## orthorhombic Li2O (lithium oxide) (Pnma, No. 62), +2.4% (001) biaxial strain
vdW-DF2 results
volume per atom: 8.6 Å³ per atom
experiment: unstrained Li2O (Fm-3m): volume 8.22 Å³/atom (diffraction)

## tetragonal AuBa2Ca (P4/mmm, No. 123)
PBEsol results
lowest ω_opt(Γ) (< 0 if imaginary): 49.95 1/cm
phonon-limited in-plane resistivity ρab at room temperature: 35.21 uOhm cm
phonon-limited resistivity along the c axis at room temperature: 47.00 uOhm cm
electron-phonon coupling constant λ: 0.280
mean free path le of conduction electrons at room temperature: 5.895 nm

## cubic CrFeTa2 (Fm-3m, No. 225), +2% (001) biaxial strain
PBEsol results
electronic density of states near the Fermi level (within about 0.2 eV): 0.532 states/eV per atom
average band velocity magnitude at EF: 2.809 10⁵ m/s
strain energy: 17.96 meV per atom
half-trace of the in-plane stress tensor (compression negative): 9.911 GPa

## monoclinic CdFI2Tl (P2_1/m, No. 11)
HSE06 results
remark: doubtful: it includes the strain energy of another functional's geometry
enthalpy of formation: -1.20 eV atom⁻¹

## tetragonal Al4CN2O (I-42m, No. 121), pressure: 12 GPa
optB88-vdW results
calculated minimum direct energy gap: 2.591 eV

## rhombohedral Cs3Na3P2 (R-3m, No. 166)
PET-OMat-S (machine-learned potential) results
volume per atom: 39.5 Å³ per atom

## tetragonal AlHgInTe4 (I-4, No. 82)
mTASK results
calculated minimum direct energy gap: 1.667 eV

## monoclinic Pd3PtSi4Zn2 (C2, No. 5)
PBEsol results
volume per atom: 15.8 Å³ per atom

## PbMg4SeTe4 (I4/mmm), at 4 GPa
LAK results
calculated Eg: 0.89 eV

## hexagonal Al2B6Zn (P6/mmm, No. 191), constrained to the MgAl2B6 lattice
HSE06 results
calculated Eg: 0.00 eV

## rhombohedral PSYZn (R-3m, No. 166)
PET-OMAD-S+D3(BJ) (machine-learned potential) results
volume per atom: 20.0 Å³ per atom

## tetragonal In3SbSe2 (I4/mmm, No. 139)
HSE06 results
calculated Eg: 0.00 eV